{"compound": "Sc2PN", "space_group": "P4/mmm, no. 123", "method": "DFT-PBEsol", "bulk elastic modulus [GPa]": 132}
{"compound": "FeCoPt2", "space_group": "I4/mmm, no. 139", "method": "DFT-HSE06", "remark": "doubtful: it includes the strain energy of another functional's geometry", "formation energy [eV/atom]": -0.55}
{"compound": "MgHgSe2", "space_group": "I-42d, no. 122", "system": "(110) facet, 10.6 Å thick film", "method": "LAK", "ionization potential (IP) [eV]": 6.07}
{"compound": "Zn3Al2Se6", "space_group": "R3, no. 146", "system": "Al-site Sn (Sn(Al)) (site 1 of 2), 1/8 substitution", "method": "BEEF-vdW", "calculated energy of the lowest unoccupied state relative to the highest occupied state [eV]": 0.117}
{"compound": "K2PbSSe", "space_group": "P21/m, no. 11", "system": "(010) facet, 8.6 Å thick film", "method": "PET-OMat-S (machine-learned potential)", "E_surf [J/m2]": 0.13}
{"compound": "Ta4AlC3", "space_group": "P63/mmc, no. 194", "system": "Ta-site Au (Au(Ta)) (6-fold site), 12.5% Au-doped", "method": "DFT-r2SCAN", "a [angstrom]": 3.140, "lattice parameter c [angstrom]": 24.92, "average distance from the dopant site to its 6 nearest neighbors [angstrom]": 2.597, "ΔV_atom/V_atom [%]": 4.303}
{"compound": "Na2HgF4", "space_group": "C2/m, no. 12", "system": "(001) facet, 10.2 Å thick film", "method": "vdW-DF3-opt2", "calculated direct band gap [eV]": 2.471}
{"compound": "ZrPd5Ag2", "space_group": "I4/mmm, no. 139", "system": "(100) facet, 6.0 Å thick film", "method": "HSE12", "remark": "doubtful: it includes the strain energy of another functional's geometry", "E_surf [J/m2]": 1.51}
{"compound": "TaNbMo2", "space_group": "P4/mmm, no. 123", "system": "Mo-site W (W(Mo)), 25% W-doped", "method": "optB88-vdW", "average DOS within approximately ±0.4 eV of the Fermi level [states/eV per atom]": 0.716}
{"compound": "delafossite AgAlO2", "space_group": "R-3m", "system": "Y substituting for Ag, 25% Y", "method": "DFT-HSE06", "calculated maximum gap around the Fermi energy [eV]": 2.135, "calculated energy of the lowest unoccupied state relative to the highest occupied state [eV]": 0.000, "measured": "undoped AgAlO2 (3-layer polytype, R-3m): band gap = 3.2 eV (powder, diffuse reflectance)"}
{"compound": "PdAl", "space_group": "P213, no. 198", "system": "Pd-site Mg (Mg(Pd)), 25% Mg-doped", "method": "v2-sregTM", "average DOS within approximately ±0.4 eV of the Fermi level [states/eV per atom]": 0.262}
{"compound": "Y3Se2", "space_group": "R-3c, no. 167", "system": "(10-11) facet, 5.7 Å thick film", "method": "DFT-PBEsol", "average DOS within approximately ±0.2 eV of the Fermi level [states/eV per atom]": 0.891}
{"compound": "Ca3C3Cl2", "space_group": "Cmcm, no. 63", "system": "C-site B (B(C)) (4-fold site), 8.33% B-doped", "method": "DFT-r2SCAN", "a [angstrom]": 3.807, "lattice constant b [angstrom]": 13.50, "lattice parameter c [angstrom]": 11.59, "average distance from the dopant site to its 2 nearest neighbors [angstrom]": 1.435, "ΔV_atom/V_atom [%]": 0.733}
{"compound": "Co2Pd3Ni", "space_group": "P3m1", "method": "DFT-PBEsol", "bulk elastic modulus [GPa]": 214}
{"compound": "Sc2Ru3Co", "space_group": "R-3m", "system": "Au substituting for Co, 1 in 4", "method": "BEEF-vdW", "average DOS within approximately ±0.4 eV of the Fermi level [states/eV per atom]": 1.056, "total spin moment per cell [Bohr magnetons]": 0.013, "maximum local spin moment [Bohr magnetons]": 0.008}
{"compound": "Ga5P3As2", "space_group": "Cm", "system": "(010) surface, 3.9 Å film", "method": "DFT-PBEsol", "ionization potential (IP) [eV]": 5.43}
{"compound": "Sc2TeSe", "space_group": "P-6m2", "system": "(11-20) surface, 7.7 Å film", "method": "WC", "remark": "doubtful: it includes the strain energy of another functional's geometry", "E_surf [J/m2]": 0.92}
{"compound": "TiNbAl2", "space_group": "P4/mmm, no. 123", "method": "PET-OMAD-S (machine-learned potential)", "volume [Å3/atom]": 16.1}
{"compound": "IrRhCoAl3", "space_group": "P4mm, no. 99", "system": "(110) facet, 6.2 Å thick film", "method": "HSEsol", "calculated energy gap [eV]": 0.00}
{"compound": "Sc4CuAuAg6", "space_group": "I4mm, no. 107", "method": "r2SCAN+SOC", "average DOS within approximately ±0.4 eV of the Fermi level [states/eV per atom]": 0.353}
{"compound": "Ta4Nb4AsP7", "space_group": "Cm, no. 8", "system": "Ta-site Hf (Hf(Ta)) (site 2 of 4), 1/8 substitution", "method": "DFT-HSE06", "average DOS within approximately ±0.4 eV of the Fermi level [states/eV per atom]": 0.182}
{"compound": "Ca2Pd2CuGe3", "space_group": "Pm, no. 6", "method": "DFT-HSE06", "volume [Å3/atom]": 19.7}
{"compound": "SrNb6Sn6", "space_group": "P6/mmm, no. 191", "system": "neutral Sn vacancy (V(Sn)) (site 1 of 3), cell size N_atoms = 26", "method": "DFT-r2SCAN", "average DOS within approximately ±0.4 eV of the Fermi level [states/eV per atom]": 0.697}
{"compound": "MgPd2In", "space_group": "P4/mmm, no. 123", "method": "PET-OMAD-S (machine-learned potential)", "bulk elastic modulus [GPa]": 115}
{"compound": "CdZn4Te5", "space_group": "I-4, no. 82", "system": "(100) facet, 19.4 Å thick film", "method": "DFT-HSE06", "electron affinity [eV]": 3.86}
{"compound": "SnGe2", "space_group": "Imma, no. 74", "system": "(110) facet, 8.0 Å slab, dangling bonds saturated with H", "method": "vdW-DF3-opt2", "electron affinity [eV]": 3.69}
{"compound": "MoNi7", "space_group": "P-6m2", "method": "DFT-PBEsol", "average DOS within approximately ±0.4 eV of the Fermi level [states/eV per atom]": 1.441}
{"compound": "Hf2TiIr2PdZnIn2", "space_group": "Amm2, no. 38", "method": "DFT-PBEsol", "reflectance R at λ = 589 nm [%]": 53.45, "refractive index n (λ = 589 nm)": 3.406, "absorption index k at 589 nm": 3.139, "refractive index n (λ = 193 nm)": 1.473, "absorption index k at 193 nm": 2.177}
{"compound": "Ta2Nb2TiC5", "space_group": "R3m, no. 160", "method": "DFT (LDA)", "average DOS within approximately ±0.4 eV of the Fermi level [states/eV per atom]": 0.335}
{"compound": "RbCrCl3", "space_group": "C2/c, no. 15", "system": "Cr-site Fe (Fe(Cr)) (site 2 of 2), 1/8 substitution", "method": "DD-PBE0", "remark": "not the ground state", "calculated maximum gap around the Fermi energy [eV]": 4.828, "calculated energy of the lowest unoccupied state relative to the highest occupied state [eV]": 4.828, "total spin moment per cell [Bohr magnetons]": 32, "maximum local spin moment [Bohr magnetons]": 3.695}
{"compound": "Yb4Os7Ge6", "space_group": "Im-3m", "method": "HSEsol", "average DOS within approximately ±0.4 eV of the Fermi level [states/eV per atom]": 0.569}
{"compound": "Zr5Al2Sn", "space_group": "Fmmm", "system": "Hf substituting for Zr (14-fold site), 1 in 20", "method": "DFT-HSE06", "average DOS within approximately ±0.4 eV of the Fermi level [states/eV per atom]": 0.848}